Calculated properties

Task: estimate the HSE06 result for cesium lanthanum mercury telluride (CsLaHgTe₃) in #63.
Answer: calculated lowest direct bandgap 1.83 eV

Q: What does r²SCANh give for Cu4B12S7 in I41?
A: The calculated energy band gap is 1.91 eV.

Q: What does r²SCAN give for LaCoBr in P-3m1?
A: The density is 5.54 g/cm³, the E_hull (compound itself excluded from the hull) is 48 meV per atom, the E_coh is 4.40 eV atom⁻¹ and the D(EF) is 0.30 per eV per atom.

Q: What does r²SCAN give for strontium iron ruthenium oxide (Sr₂FeRuO₆) in #127?
A: The V/N is 11.9 Å³/atom.

Q: What does r²SCAN give for the Rb-Au compound RbAu₅ in #191?
A: The V/N is 21.9 Å³/atom.
Experiment gives it a volume of 21.30 Å³/atom (diffraction).

Task: estimate the PBE result for TaW3Ni in P4/nmm.
Answer: V/N 15.5 Å³/atom

Task: estimate the r²SCAN result for the Ni-Cu-Be compound Ni₅Cu₄Be₃ in #123.
Answer: bulk modulus 190 GPa

Q: What does the RPA on the volume (on PBEsol's orbitals) give for cesium telluride in #225?
A: The V0 (RPA) is 58.09 Å³/atom.

Q: What does r²SCAN give for nickel manganese selenide (NiMnSe₂) in #51?
A: The heat of formation is -0.60 eV atom⁻¹.

Q: What does r²SCAN give for Rb2NaGaAs2 in Ibam (remark: without LO-TO splitting)?
A: The highest Γ-point phonon frequency is 220 cm⁻¹.

Task: estimate the HSE06 result for Ba2LaBiO6 in R-3.
Answer: calculated lowest direct bandgap 3.99 eV, density 7.07 g/cm³ and E_hull (compound itself excluded from the hull) -71 meV per atom
Experiment gives Ba2LaBiO6 (monoclinic double perovskite, C2/m) an optical gap of 1.77 eV (powder, diffuse reflectance).

Task: estimate the HSEsol result for lithium strontium gallium nitride (LiSrGaN₂) in #14.
Answer: heat of formation -0.71 eV atom⁻¹